First-principles data

Within DFT (PBEsol), PtNi$_{3}$Si$_{4}$ in R3 (at a pressure of 3 GPa) is found to have a near-Fermi-level density of states (DOS, window half-width ≈ 0.2 eV) of 0.363 states/eV per atom.
Within SevenNet-0 (machine-learned potential), MnP-type PtGe (biaxial ε$_{∥}$ = +0.5%, (001) plane) is found to have a total energy per atom referenced to zero strain of 0.251 meV per atom and a mean in-plane stress σ$_{∥}$ (positive = tensile) of 0.496 GPa.
ZnSbBiSe in P4/nmm (at a pressure of 3 GPa) was studied in DFT (PBEsol), where its near-Fermi-level density of states (DOS, window half-width ≈ 0.2 eV) equals 0.239 states/eV per atom.
Within r2SCAN meta-GGA, Ga$_{5}$PAs$_{4}$ in R3m is found to have an a-axis length of 3.976 Å, a cell parameter along the c axis of 48.69 Å, a density ρ of 5.075 g/cc and a mean distance to the closest neighbouring atom of 2.423 Å.
Within PET-OMAD-S (machine-learned potential), bromargyrite (AgBr) is found to have a mean atomic volume of 22.9 A^3/atom. As measured, it has a volume of 24.04 Å³/atom (diffraction).
Within DFT (PBE), W$_{2}$CoB$_{2}$ in Immm is found to have a near-Fermi-level density of states (DOS, window half-width ≈ 0.2 eV) of 0.476 states/eV per atom.
Within LDA (VWN), Sc$_{2}$O$_{2}$S in I4/mmm is found to have a conduction-band effective mass of 4.98 m_0.
PbZn2S2Se in P3m1 was studied in PET-MAD-S 1.6 (machine-learned potential), where its E$_{f}$ equals -0.73 eV per atom.
matlockite-type BaFCl in P4/nmm (at a pressure of 2 GPa) was studied in PBEsol+D3, where its theoretical E$_{g}$^dir equals 5.583 eV.
Within SevenNet-l3i5 (machine-learned potential), Hf2Nb2TaC5 in R3m is found to have a lowest zone-centre optic mode frequency (negative when imaginary) of 71.88 1/cm.
Within rSCAN, Hg$_{2}$SeS in P$\bar{4}$m2 (biaxial ε$_{∥}$ = -2.4%, (100) plane) is found to have a mean atomic volume of 27.2 A^3/atom.
Within HSE06@PBE, a two-dimensional crystal of BiGe$_{2}$SbS$_{5}$ (remark: doubtful) is found to have an E$_{vac}$ − E$_{VBM}$ of 5.86 eV.
orthorhombic HfNbW₂Mo₂ in Imm2, No. 44 (lattice fixed to that of HfZrW₂Mo₂) was studied in r2SCAN meta-GGA, where its near-Fermi-level density of states (DOS, window half-width ≈ 0.2 eV) equals 0.499 states/eV per atom.
Sr$_{4}$Bi$_{3}$ in I$\bar{4}$3d (+2.4% uniaxial strain parallel to [111]) was studied in DFT (PBEsol), where its theoretical E$_{g}$ equals 0.00 eV.
W$_{4}$SSe$_{7}$ in P3m1 (-2% uniaxial strain parallel to [11$\bar{2}$0]) was studied in GFN1-xTB (tight binding), where its total energy per atom referenced to zero strain equals 4.454 meV per atom and its axial stress under uniaxial loading (tensile positive) equals -3.962 GPa.
Within DFT-LDA, Ca$_{2}$IrO$_{4}$ in Cmce is found to have a mean atomic volume of 12.0 A^3/atom. When Ca2IrO4 (P-62m) is measured, the volume is 11.70 Å³/atom (diffraction).
InAl2As3 in P3m1 was studied in DFT (PBE), where its elastic stiffness coefficient c$_{33}$ equals 121.3 GPa, its elastic stiffness coefficient c$_{44}$ equals 29.97 GPa, its Poisson's ratio ν$_{H}$ in the Hill approximation equals 0.262, its empirically predicted hardness H$_{V}$ equals 5.150 GPa, its longitudinal wave velocity of the polycrystalline aggregate equals 4.971 km/s and its transverse elastic wave velocity in the polycrystal equals 2.822 km/s.
CaCd2ZnO4 in Pm was studied in SevenNet-0 (machine-learned potential), where its bulk elastic modulus equals 88 GPa.
Within SCAN, In$_{4}$As$_{3}$Sb in Cm (-1.6% uniaxial strain parallel to [100]) is found to have a theoretical E$_{g}$ of 0.00 eV.
GaAlAs$_{2}$ in P3m1 was studied in GFN1-xTB (tight binding), where its G$_{VRH}$ equals 29.42 GPa, its E$_{Hill}$ equals 76.10 GPa, its elastic stiffness coefficient c$_{11}$ equals 104.6 GPa, its elastic stiffness coefficient c$_{12}$ equals 46.40 GPa, its elastic stiffness coefficient c$_{13}$ equals 31.64 GPa and its elastic stiffness coefficient c$_{33}$ equals 124.2 GPa.
Within DFT (PBEsol), Ta$_{3}$NbO$_{10}$ in Pm (biaxial ε$_{∥}$ = -1%, (001) plane) is found to have an a-axis length of 3.840 Å, a cell parameter along the b axis of 3.801 Å, a cell parameter along the c axis of 13.08 Å, a density ρ of 6.919 g/cc, a mean distance to the closest neighbouring atom of 1.912 Å and a shortest bond length from Ta to its first coordination sphere of 1.892 Å.
Within DFT (PBE), Li2SrGa2 in I4/mmm (+2% biaxial strain in the (001) plane) is found to have a theoretical E$_{g}$ of 0.00 eV.
Ta$_{3}$Nb$_{3}$Si$_{4}$ in Amm2 (biaxial ε$_{∥}$ = -0.8%, (001) plane) was studied in r2SCAN meta-GGA, where its near-Fermi-level density of states (DOS, window half-width ≈ 0.2 eV) equals 0.580 states/eV per atom, its total energy per atom referenced to zero strain equals 2.554 meV per atom and its mean in-plane stress σ$_{∥}$ (positive = tensile) equals -3.233 GPa.
Within PET-OMat-S (machine-learned potential), zincblende SiGe is found to have a mean atomic volume of 22.0 A^3/atom.
Within MACE-MPA-0 (machine-learned potential), InSc3O6 in R-3 (remark: without LO-TO splitting) is found to have a highest-frequency Γ mode without LO–TO splitting of 667 1/cm.
LiFeSb in P4/nmm was studied in DFT (PBEsol), where its mean atomic volume equals 16.6 A^3/atom.
SnCd$_{2}$Te$_{3}$ in I4/mmm was studied in PET-OMAD-S (machine-learned potential), where its mean atomic volume equals 28.1 A^3/atom.
Within LAK, cubic ZrO2 in Fm-3m is found to have an E$_{f}$ of -3.76 eV per atom. Measurements on ZrO2 (P21/c) find a formation enthalpy of -1101 kJ/mol (at 298.15 K).
Pb$_{4}$SeTe$_{3}$ in R3m was studied in DFT (PBE), where its hole eff. mass (directional harmonic avg.) equals 0.454 m_0.
Al$_{2}$GaP$_{3}$ in Cc was studied in GFN1-xTB (tight binding), where its total-energy difference E − E(ordered Imm2) equals -0.221 meV per atom.
Within DFT (PBE), t-HfO$_{2}$ (at a pressure of 10 GPa) is found to have an a-axis length of 3.544 Å, a cell parameter along the c axis of 5.102 Å, a density ρ of 10.91 g/cc, a mean distance to the closest neighbouring atom of 2.061 Å, a shortest bond length from O to its first coordination sphere of 2.061 Å and a longest O bond length in the first coordination shell of 2.061 Å. Experimentally, HfO2 (phase not stated) at ambient pressure has a density of 10.108 g/cm³ (X-ray diffraction).
In$_{2}$PAs in F$\bar{4}$3m was studied in HSE06 hybrid DFT (remark: doubtful: it includes the strain energy of another functional's geometry), where its total-energy difference E − E(ordered R3m) equals -0.014 meV per atom.